| Crystal | Symmetry | Case | expt. | Functional | Result |
|---|---|---|---|---|---|
| chromium(III) borate | Pnma | compare: structure | CrBO3 (R-3c): volume = 8.59 Å³/atom (diffraction) | DFT-PBEsol | PBEsol equilibrium volume 8.79 Å³/atom; PBEsol formation energy -2.161 eV atom⁻¹; highest PBEsol on-site magnetic moment 2.30 Bohr magnetons |
| tetragonal PdCs2I2Br4 | I4/mmm | compare: structure | volume = 36.38 Å³/atom (diffraction) | DFT-PBEsol | PBEsol equilibrium volume 34.46 Å³/atom; PBEsol formation energy -0.956 eV atom⁻¹ |
| U2ONS2 | P-4m2 | compare: mixture | - | DFT-PBEsol | PBEsol equilibrium volume 15.24 Å³/atom; PBEsol formation energy -1.952 eV atom⁻¹; highest PBEsol on-site magnetic moment 1.20 Bohr magnetons |
| CeNi$_{9}$Si$_{4}$ | I4/mcm | compare: elements | volume = 12.59 Å³/atom (diffraction) | DFT-PBEsol | PBEsol equilibrium volume 12.03 Å³/atom; PBEsol formation energy -0.636 eV atom⁻¹; highest PBEsol on-site magnetic moment 0.00 Bohr magnetons |
| Ca2NF | I41/amd | compare: mixture | - | DFT-PBEsol | PBEsol equilibrium volume 15.01 Å³/atom; PBEsol formation energy -2.109 eV atom⁻¹ |
| K2PtBr4 | P4/mmm | compare: mixture | formation enthalpy = -915 kJ/mol, or -1.355 eV/atom (298 K) | DFT-PBEsol | PBEsol equilibrium volume 33.11 Å³/atom; PBEsol formation energy -1.109 eV atom⁻¹ |
| TlSe-type InGaTe$_{2}$ | - | compare: elements | - | DFT-PBEsol | PBEsol equilibrium volume 28.46 Å³/atom; PBEsol formation energy -0.265 eV atom⁻¹ |
| ZnAu$_{2}$RhO$_{4}$ | P2/m | compare: mixture | - | DFT-PBEsol | PBEsol equilibrium volume 12.27 Å³/atom; PBEsol formation energy -0.704 eV atom⁻¹ |
| rhombohedral Tc2MnCaO6 | R3 | compare: mixture | - | DFT-PBEsol | PBEsol equilibrium volume 11.10 Å³/atom; PBEsol formation energy -1.741 eV atom⁻¹; highest PBEsol on-site magnetic moment 3.88 Bohr magnetons |
| CsNi$_{3}$Sn$_{5}$ | P6/mmm | compare: unasked | - | DFT-PBEsol | PBEsol equilibrium volume 25.29 Å³/atom; PBEsol formation energy -0.251 eV atom⁻¹ |
| ScNi2Al3 | P6/mmm | compare: mixture | - | DFT-PBEsol | PBEsol equilibrium volume 14.66 Å³/atom; PBEsol formation energy -0.628 eV atom⁻¹ |
| barium titanium oxide | Cmc2$_{1}$ | compare: structure | BaTiO3 (P4mm): formation enthalpy = -1659.8 kJ/mol (298 K); BaTiO3 (R3m): volume = 12.84 Å³/atom (diffraction) | DFT-PBEsol | PBEsol equilibrium volume 13.38 Å³/atom; PBEsol formation energy -3.183 eV atom⁻¹ |
| CsCu$_{3}$Se$_{2}$ | P$\bar{3}$m1 | compare: mixture | - | DFT-PBEsol | PBEsol equilibrium volume 28.47 Å³/atom; PBEsol formation energy -0.380 eV atom⁻¹ |
| MnB$_{2}$O$_{4}$ | C2/c | compare: mixture | - | DFT-PBEsol | PBEsol equilibrium volume 8.27 Å³/atom; PBEsol formation energy -2.133 eV atom⁻¹; highest PBEsol on-site magnetic moment 4.07 Bohr magnetons |
| TaReGe | Ima2 | compare: mixture | - | DFT-PBEsol | PBEsol equilibrium volume 15.40 Å³/atom; PBEsol formation energy -0.225 eV atom⁻¹ |
| chromium(III) carbodiimide | R$\bar{3}$c | compare: mixture | - | DFT-PBEsol | PBEsol equilibrium volume 10.85 Å³/atom; PBEsol formation energy -0.101 eV atom⁻¹; highest PBEsol on-site magnetic moment 2.36 Bohr magnetons |
| yttrium dodecaboride | Fm$\bar{3}$m | compare: mixture | volume = 8.11 Å³/atom (diffraction) | DFT-PBEsol | PBEsol equilibrium volume 7.98 Å³/atom; PBEsol formation energy -0.261 eV atom⁻¹ |
| Ba$_{2}$BiTaO$_{6}$ | R$\bar{3}$ | compare: mixture | - | DFT-PBEsol | PBEsol equilibrium volume 15.53 Å³/atom; PBEsol formation energy -2.618 eV atom⁻¹ |
| sodium yttrium sulfide | R$\bar{3}$m | compare: mixture | volume = 22.49 Å³/atom (302 K, diffraction) | DFT-PBEsol | PBEsol equilibrium volume 22.09 Å³/atom; PBEsol formation energy -1.896 eV atom⁻¹ |
| lithium orthothiostannate | I$\bar{4}$ | compare: structure | - | DFT-PBEsol | PBEsol equilibrium volume 20.82 Å³/atom; PBEsol formation energy -1.020 eV atom⁻¹ |
| Ni6Be3Si2 | R-3m | compare: mixture | - | DFT-PBEsol | PBEsol equilibrium volume 9.62 Å³/atom; PBEsol formation energy -0.536 eV atom⁻¹ |
| LiMgFeH$_{7}$ | Pmn2$_{1}$ | compare: mixture | - | DFT-PBEsol | PBEsol equilibrium volume 6.73 Å³/atom; PBEsol formation energy -0.290 eV atom⁻¹ |
| Ca3WO6 | P21/c | compare: structure | volume = 12.91 Å³/atom (diffraction), formation enthalpy = -2930 kJ/mol (298 K, thermochemical tables) | DFT-PBEsol | PBEsol equilibrium volume 12.68 Å³/atom; PBEsol formation energy -2.893 eV atom⁻¹ |
| Hf$_{5}$Si$_{3}$ | P6$_{3}$/mcm | compare: mixture | formation enthalpy = -559 kJ/mol (298 K) | DFT-PBEsol | PBEsol equilibrium volume 18.00 Å³/atom; PBEsol formation energy -0.806 eV atom⁻¹ |
| tetragonal copper manganese arsenide | - | compare: mixture | - | DFT-PBEsol | PBEsol equilibrium volume 13.48 Å³/atom; PBEsol formation energy -0.027 eV atom⁻¹; highest PBEsol on-site magnetic moment 2.92 Bohr magnetons |
| NaPbF$_{3}$ | R3c | compare: mixture | - | DFT-PBEsol | PBEsol equilibrium volume 16.20 Å³/atom; PBEsol formation energy -2.464 eV atom⁻¹ |
| YWO$_{4}$Br | P$\bar{1}$ | compare: mixture | - | DFT-PBEsol | PBEsol equilibrium volume 17.70 Å³/atom; PBEsol formation energy -2.553 eV atom⁻¹ |
| Ba2Pt3O8 | C2/m | compare: mixture | - | DFT-PBEsol | PBEsol equilibrium volume 15.11 Å³/atom; PBEsol formation energy -1.357 eV atom⁻¹ |
| Ru$_{4}$Pt$_{4}$Sb | Cmmm | compare: mixture | - | DFT-PBEsol | PBEsol equilibrium volume 15.66 Å³/atom; PBEsol formation energy -0.072 eV atom⁻¹ |
| caesium perbromate | I4$_{1}$/amd | compare: mixture | volume = 20.42 Å³/atom (diffraction) | DFT-PBEsol | PBEsol equilibrium volume 20.13 Å³/atom; PBEsol formation energy -0.466 eV atom⁻¹ |
| rubidium fluoroborate | Pnma | compare: elements | volume = 15.61 Å³/atom (diffraction), formation enthalpy = -1880 kJ/mol | DFT-PBEsol | PBEsol equilibrium volume 15.45 Å³/atom; PBEsol formation energy -3.053 eV atom⁻¹ |
| NpRh2Sn | Fm-3m | compare: elements | - | DFT-PBEsol | PBEsol equilibrium volume 17.96 Å³/atom; PBEsol formation energy -0.261 eV atom⁻¹; highest PBEsol on-site magnetic moment 2.97 Bohr magnetons |